Computed values

Q: What does PBE give for MoW [#67] (-2% biaxial strain in the (010) plane) (remark: without LO-TO splitting)?
A: The maximum zone-center phonon frequency (no LO-TO splitting) is 263 cm-1.

Task: estimate the PBE result for α-Zr [P63/mmc] (remark: without LO-TO splitting).
Answer: maximum zone-center phonon frequency (no LO-TO splitting) 150 cm-1

Task: estimate the PBE result for Cd₂In₂O₅ [#194] (remark: without LO-TO splitting).
Answer: maximum zone-center phonon frequency (no LO-TO splitting) 551 cm-1

Q: What does MACE-MPA-0 (machine-learned potential) give for AgBi₂LiO₆ [#146] (remark: without LO-TO splitting)?
A: The maximum zone-center phonon frequency (no LO-TO splitting) is 476 cm-1.

Task: estimate the PET-MAD-S 1.6 (machine-learned potential) result for AlCuMo₂O₈ [#3] (remark: without LO-TO splitting).
Answer: maximum zone-center phonon frequency (no LO-TO splitting) 826 cm-1

Q: What does PBEsol+D3(BJ) give for an atomically thin sheet of In₂SeTe (remark: without LO-TO splitting)?
A: The maximum zone-center phonon frequency (no LO-TO splitting) is 222 cm-1.

As measured, BiCu3S3 (P212121) has a highest zone-centre phonon of 331 cm⁻¹ (film, Raman).
Q: What does MACE-MPA-0 (machine-learned potential) give for BiCu₃S₃ [#148] (remark: without LO-TO splitting)?
A: The maximum zone-center phonon frequency (no LO-TO splitting) is 258 cm-1.

Task: estimate the MACE-MPA-0 (machine-learned potential) result for BMo₃ [#63] (remark: without LO-TO splitting).
Answer: maximum zone-center phonon frequency (no LO-TO splitting) 451 cm-1